DFT (PBE) predicts that an In(Ag) center in Ag2Au (P-3m1, No. 164) (5.56% In-doped) has a lattice constant a of 2.948 Å, a lattice constant c of 7.171 Å, a mean distance from the doped site to its 12 nearest neighbours of 2.959 Å and a change in volume per atom of 0.873 %. DFT (PBE) gives a C(i)[0] center in Al6TiW (P4/mmm, No. 123) (supercell of 32 atoms) a largest shift of a host atom of 0.111 Å. DFT (PBE) predicts that a B(N) center (next to 6 Zr) in N3NbZr2 (P-3m1, No. 164) (1-in-12 replacement) has a density of states within about 0.4 eV of the Fermi level of 0.340 states/eV per atom. RPBE gives O4TaY(010) surface (P21/c, No. 14) (t_film = 4.9 Å) an electron affinity of 3.02 eV. DFT (PBE) predicts that the (010) surface of Li2CrO3 (Cc) (12.7 Å film) has a work function of 4.86 eV. DFT (PBE) predicts that NbSi4Ti3 (Pmmm, No. 47) has a density of states within about 0.4 eV of the Fermi level of 0.610 states/eV per atom. HSE06@PBE gives an atomically thin sheet of BiInSe3 (R3m, No. 160) (1-layer slab) (remark: doubtful) an electron affinity of 4.74 eV. HSE06@PBE predicts that zincblende CSn has a calculated band gap of 1.37 eV. DFT (PBEsol) gives MoNW(110) surface (Imma, No. 74) (t_film = 4.5 Å) a work function of 4.27 eV. PW91 predicts that OZn has a volume of 12.3 Å³/atom. Experiment gives it a volume of 11.80 Å³/atom (diffraction). PET-OMat-S (machine-learned potential) predicts that cristobalite-type AsBO4 has a volume of 12.0 Å³/atom. In the lab, it shows a volume of 11.26 Å³/atom (diffraction). DFT (PBE) predicts that a V(Ni)[0] center in Be4NiSi (F-43m, No. 216) (supercell of 24 atoms) has a density of states within about 0.4 eV of the Fermi level of 0.237 states/eV per atom. rSCAN gives the (11-20) surface of Al2O3 (R-3) (9.6 Å film) an ionization energy of 7.72 eV. DFT (PBEsol) predicts that the (11-20) surface of InGaPSb (P3m1) (8.4 Å film) has a mean distance to the nearest neighbour of 2.487 Å, a distance between the film's outermost nuclei of 7.610 Å and a shortest distance between two atoms of 2.345 Å. PBE+D3(BJ) predicts that Cu3Sn(0001) surface (P63/mmc, No. 194) (t_film = 8.5 Å) has a density of states within about 0.2 eV of the Fermi level of 0.282 states/eV per atom. DFT (PBEsol) predicts that Cu3Pt(100) surface (P2/m, No. 10) (t_film = 4.2 Å) (remark: doubtful: it includes the strain energy of another functional's geometry) has a surface energy of 2.51 J/m2. PBE0@PBE gives ordered In0.5Al0.5N(110) surface (I-42d, No. 122) (t_film = 5.0 Å) a calculated band gap of 2.51 eV. Experimentally, In0.5Al0.5N (alloy, wurtzite, P63mc) has an optical gap of 2.56 eV (film, sputtered on sapphire, degenerate n-type 10^20-10^21 cm-3, Burstein-Moss shifted). WC predicts that the (11-20) surface of O3-NaCoO2 (R-3m) (5.8 Å film) has a calculated band gap of 0.00 eV. DFT (PBEsol) predicts that OSSr2 (R-3m, No. 166) has a volume of 21.4 Å³/atom. r2SCAN meta-GGA predicts that AuGe4K3(100) surface (Pmmn, No. 59) (t_film = 16.4 Å) has an electron affinity of 2.69 eV. revPBE+D3(BJ) gives Mg3STe2(11-20) surface (P-3m1, No. 164) (t_film = 10.0 Å) an ionization energy of 4.55 eV. DFT (PBEsol) predicts that Ge2Pt(001) surface (Pnnm, No. 58) (t_film = 4.4 Å) (remark: doubtful) has a density of states within about 0.2 eV of the Fermi level of 0.483 states/eV per atom. DFT-LDA predicts that MoN (P63/mmc, No. 194) has a density of states within about 0.4 eV of the Fermi level of 0.449 states/eV per atom. DFT-LDA predicts that FeB-type SiTi(100) surface (Pnma, No. 62) (t_film = 9.8 Å) has a density of states within about 0.2 eV of the Fermi level of 0.596 states/eV per atom.